1. Ga3AlB2N6 (#8): rev-vdW-DF2 calculated E_gap 1.8 eV
2. L10 PdAu: DFT-PBE (remark: doubtful: it includes the strain energy of another functional's geometry) energy relative to the R-3m ordering -18.36 meV/atom
3. Ba2FeGe2O7 (P-421m): PBE+U cell volume per atom 17 Å^3/atom
4. CuGaI4 (#82): DFT-PBE cell volume per atom 42 Å^3/atom [experiment: volume 35.91 Å³/atom (diffraction)]
5. YZr2Ni3Al3 (Ima2): DFT-r2SCAN (remark: doubtful: it includes the strain energy of another functional's geometry) energy relative to the Amm2 ordering -15.53 meV/atom
6. AlGaSb2 (P4/mmm): DFT-PBEsol formation energy per atom 0.0 eV per atom
7. MgZn5S6 (#8): DFT-PBE unit-cell parameter a 14.36 angstrom, b-axis length 3.877 angstrom, c 9.244 angstrom, volumetric mass density 3.639 g/cm³, mean nearest-neighbour (NN) spacing 2.363 angstrom, conventional unit cell angle β 105.5 °
8. ScLuAl2O6 (#51), at 6 GPa: DFT-PBEsol hole effective mass m_h* harmonically averaged over directions 1.200 m₀
9. CoTe (#194): DFT-PBEsol cell volume per atom 17 Å^3/atom
10. Na3CrP2O8 (C2/c): PBE+U formation energy per atom -2.6 eV per atom
11. BiGaSeTe2, sheet: DFT-PBE mean nearest-neighbour (NN) spacing 2.637 angstrom, height difference Δz between the highest and lowest atoms 8.805 angstrom, unit-cell parameter a 4.290 angstrom, b-axis length 7.009 angstrom, average Ga-site bond length (6 nearest neighbors) 3.023 angstrom
12. Sn2CGe (#25), at 3 GPa: DFT-PBEsol calculated E_gap 0.0 eV
13. ScGaN2O8 (#81): revPBE cell volume per atom 13 Å^3/atom
14. cubic perovskite NaTaO3, at 4 GPa: DFT (LDA) (remark: doubtful) hole effective mass m_h* harmonically averaged over directions 1.570 m₀
15. Ge5Si7 (#8), +1% biaxial strain in the (001) plane, other dimensions held: HSE06@PBE calculated minimum direct band gap 1.242 eV
16. Ru2GeSi (#4), -0.75% uniaxial strain along [010]: HSE06@PBE (remark: doubtful: the k-points may have missed a band edge, or a crossing of bands) calculated E_gap 0.3 eV [experiment: unstrained RuSi0.5Ge0.5 (alloy, P213): band gap 0.2 eV (electrical transport)]
17. Ge2SiN4 (#11), +2.4% biaxial strain in the (001) plane, other dimensions held: HSE06@PBE calculated E_gap 4.0 eV
18. In5GaN6 (#156), +3% biaxial strain in the (0001) plane: PET-OMat-S (machine-learned potential) strain energy per atom 19.59 meV/atom, average in-plane normal stress (+ tensile, − compressive) 6.446 GPa
19. Pb2SSe (#166), -1.5% uniaxial strain along [1-100]: DFT (LDA) strain energy per atom 1.194 meV/atom, σ (uniaxial, tension positive) -0.919 GPa
20. KRb3Ni2O4 (Amm2), +1.2% biaxial strain in the (001) plane: DFT-r2SCAN (remark: doubtful: it includes the strain energy of another functional's geometry) strain energy per atom 4.508 meV/atom
21. TaNb2CN2 (#44), +3% biaxial strain in the (001) plane: SCAN electronic DOS in a window of about ±0.2 eV centered on the Fermi energy 0.316 states/eV per atom
22. ilmenite CdSnO3, +1.5% uniaxial strain along [0001]: DFT (LDA) strain energy per atom 1.018 meV/atom, σ (uniaxial, tension positive) 1.955 GPa
23. Al4PAs3 (#160): DFT-PBE cell volume per atom 23 Å^3/atom
24. AgFeNiAl (#216), on the lattice of RuFeNiAl: DFT-PBEsol magnetic moment per atom 0.7 μ_B/atom
25. Zn2SnSiO6 (#146): DFT-PBEsol hole effective mass m_h* harmonically averaged over directions 2.454 m₀
26. ReO3-type TiF3: DFT (LDA) calculated E_gap 0.0 eV
27. Mg2PCl (#160): MACE-MPA-0 (machine-learned potential) lowest ω_opt(Γ) (< 0 if imaginary) 53.92 1/cm
28. HfTiO4 (#119), +2% uniaxial strain along [001]: PET-OMAD-S (machine-learned potential) (remark: without LO-TO splitting) top zone-centre optical mode 680 1/cm
29. La5Sn3 (P63/mcm), +3% biaxial strain in the (10-10) plane: DFT-PBEsol electronic DOS in a window of about ±0.4 eV centered on the Fermi energy 1.107 states/eV per atom, strain energy per atom 13.99 meV/atom, average in-plane normal stress (+ tensile, − compressive) 2.333 GPa
30. Li2AgCl3 (Immm): r²SCAN+D3(BJ) calculated minimum direct band gap 4.282 eV
31. LaBiAl2O6 (R32): DFT-PBE cell volume per atom 11 Å^3/atom
32. wurtzite BN, -0.75% biaxial strain in the (0001) plane: DFT-PBE lowest ω_opt(Γ) (< 0 if imaginary) 473.6 1/cm